Simulation summary

* CaMgSi2P4 (I-4): r2SCAN meta-GGA me* 0.63 m_0
* A-type Dy2O3: r2SCAN meta-GGA mh (∥ ab) 1.8 m_0, hole effective mass along [001] 0.72 m_0
* NaScTe4 (P4/nbm): r2SCAN+rVV10 shifted to the HSE06 gap RI (long-wavelength limit) 3.49, high-frequency relative permittivity 12.2, real part of the complex refractive index at 589 nm 4.61, long-wavelength refractive-index anisotropy 1.195, birefringence value (Δn) at λ = 589 nm 2.454, E_onset (direct absorption, α = 1/μm) 1.60 eV
* TiTa2W (Fm-3m): r2SCAN meta-GGA Ti 3d projected DOS at the Fermi level (states/eV per Ti atom) 1.37, Ta 5d projected DOS at the Fermi level (states/eV per Ta atom) 0.84, W 5d projected DOS at the Fermi level (states/eV per W atom) 0.59
* Ba2NiSb2 (Ibam): r2SCAN+rVV10 E_form -0.87 eV atom⁻¹
* TiTaMoO6 (P-31c): r2SCAN+U absolute value of the spin moment μS at the Mo site (SOC included) 1.82 Bohr magnetons
* HfNbRu2 (P4/mmm): r2SCAN meta-GGA reflectance at 450 nm 55 %, reflectance at 550 nm 54 %, reflectance at 633 nm 52 %, reflectance at 650 nm 51 %
* Ir6Sn5B2 (P-62m): r2SCAN meta-GGA DOS at the Fermi level (SOC included) 0.20 per eV per atom
* C17H12O5 (P21): r2SCAN+rVV10 C 2p orbital occupancy per atom 2.6, VBM-referenced center of mass of the occupied C 2p partial DOS -5.59 eV, H 1s orbital occupancy per atom 0.7, VBM-referenced center of mass of the occupied H 1s partial DOS -6.09 eV, O 2p orbital occupancy per atom 4.2, VBM-referenced center of mass of the occupied O 2p partial DOS -4.88 eV
* C8H7ClO3 (P21): r2SCAN+rVV10 shifted to the HSE06 gap E_onset (direct absorption, α = 1/μm) 4.96 eV, computed optical absorption onset relative to Eg 0.00 eV, E_onset (direct absorption, α = 10/μm) 5.28 eV, optical absorption coefficient for vertical transitions at a wavelength of 589 nm 0.00 per μm, η_max of an ideal 0.5 μm thick solar cell (direct transitions only) 0.0 %
* GaNb2S4 (Imm2): r2SCAN meta-GGA ħω_p (intraband, unscreened) 2.49 eV, minimum unscreened ħω_p over polarizations 1.51 eV, lowest plasmon energy ħω_pl 19.94 eV, solar energy absorption of an opaque layer 67 %, light transmittance τv of a 10 nm layer 42 %, width of the energy range where the principal components of Re ε differ in sign 0.00 eV
* La8PtGa2 (C2/m): r2SCAN meta-GGA Ga 4s orbital occupancy per atom 1.2, mean energy of the filled gallium 4s states measured from the Fermi level -5.88 eV, Ga 4p orbital occupancy per atom 2.1, mean energy of the filled gallium 4p states measured from the Fermi level -1.40 eV
* K3AsSe3 (P213): r2SCAN+rVV10 shear modulus 8.9 GPa, elastic modulus 22.7 GPa, ν 0.27, theoretical density 3.19 g/cc, hydrostatic bulk modulus 16.8 GPa, universal elastic anisotropy index 0.00
* Ru4O3F9 (P1): r2SCAN meta-GGA bulk modulus B0 57 GPa
* La3Ir7Ge2 (R-3m): r2SCAN meta-GGA unscreened plasma frequency 2.48 eV, Fermi velocity vF (rms) 2.50 ×10⁵ m/s, λ × ρ0 21.4 ×10⁻¹⁶ Ω m², lowest free-carrier plasma energy 2.37 eV, plasma frequency along the direction where it is highest 2.71 eV, best-axis ρλ 19.8 ×10⁻¹⁶ Ω m²
* Sr2CaPt4Ga3 (P-4m2): r2SCAN meta-GGA zz component of the Sr electric-field-gradient tensor in its principal axis system 2.50 ×10²¹ V/m², EFG asymmetry (Sr) 0.95, modulus of the strontium nuclear quadrupole coupling e²Qq/h 18.5 MHz, highest-frequency Sr NQR line 2.84 MHz, zz component of the Ca electric-field-gradient tensor in its principal axis system 2.58 ×10²¹ V/m², EFG asymmetry (Ca) 0.00
* K2CaMgBi2 (P-4m2): r2SCAN+rVV10 zz component of the K electric-field-gradient tensor in its principal axis system -0.37 ×10²¹ V/m², EFG asymmetry (K) 0.27, modulus of the potassium nuclear quadrupole coupling e²Qq/h 0.546 MHz, highest-frequency K NQR line 0.276 MHz, zz component of the Ca electric-field-gradient tensor in its principal axis system 0.39 ×10²¹ V/m², EFG asymmetry (Ca) 0.00
* C22H12N2 (P21/c): r2SCAN+SOC r²SCAN energy gap with spin-orbit interaction 1.83 eV
* Ni5Pt2GaSi2 (P4/mbm): r2SCAN meta-GGA Ni 3d orbital occupancy per atom 8.9, mean energy of the filled nickel 3d states measured from the Fermi level -2.14 eV, Pt 5d orbital occupancy per atom 9.0, mean energy of the filled platinum 5d states measured from the Fermi level -4.16 eV, Ga 4s orbital occupancy per atom 1.3, mean energy of the filled gallium 4s states measured from the Fermi level -7.36 eV
* Cs2Pd3S4 (Fmmm): r2SCAN+rVV10 me* 1.30 m_0
* Fe (P63/mmc): r2SCAN meta-GGA width of the energy range where the principal components of Re ε differ in sign 0.00 eV, interband ε2 averaged over 800–2500 nm 29
* YCr2Fe2 (I4/mmm): r2SCAN meta-GGA total magnetic moment per atom 0.24 μ_B/atom
* Tl2CoCl4 (P21/m): r2SCAN+U+rVV10 closest Co–Cl contact distance 2.25 Å, closest Tl–Cl contact distance 3.12 Å
* famatinite-type Cu3AsSe4: r2SCAN meta-GGA bulk modulus B0 69 GPa
* SrMnZr2N4 (Cmcm): r2SCAN meta-GGA closest Mn–N contact distance 1.95 Å, closest Zr–N contact distance 2.12 Å, closest Sr–N contact distance 2.58 Å
* Sr2YIrO6 (P21/c): r2SCAN meta-GGA closest Ir–O contact distance 1.96 Å, closest Y–O contact distance 2.21 Å, closest Sr–O contact distance 2.55 Å
* Cs5Pb2S4 (C2/m): r2SCAN+rVV10 mean Bader charge on cesium atoms 0.76 e, mean Bader charge on lead atoms 0.52 e, mean Bader charge on sulfur atoms -1.21 e
* Nb5ZnSn3 (P63/mcm): r2SCAN meta-GGA interband contribution to ε2 at 0.5 eV 74, interband contribution to ε2 at 0.75 eV 64, interband contribution to ε2 at 1 eV 40, interband contribution to ε2 at 1.25 eV 29, interband contribution to ε2 at 1.5 eV 25, interband contribution to ε2 at 2 eV 18
* antiferroelectric NH4H2PO4: r2SCAN+rVV10 shifted to the HSE06 gap refractive index along the a axis at 589 nm 1.48, refractive index along the b axis at 589 nm 1.48, real part of the refractive index for E ∥ c at 589 nm 1.46; vs experimental value: NH4H2PO4 (I-42d): refractive index 1.52 (in the basal plane, typical value), refractive index 1.4808 (at 546 nm, along c, 293 K)
* LuAgPb (P-62m): r2SCAN meta-GGA bulk modulus B0 77 GPa
* Hf2Pd3Pt (P4mm): r2SCAN meta-GGA product of resistivity and electron mean free path along the least favourable axis 17.6 ×10⁻¹⁶ Ω m²
* TlNdMo2O8 (P4/nnc): r2SCAN shifted to the HSE06 gap ordinary refractive index at 589 nm 2.14, real part of the refractive index for E ∥ c at 589 nm 2.18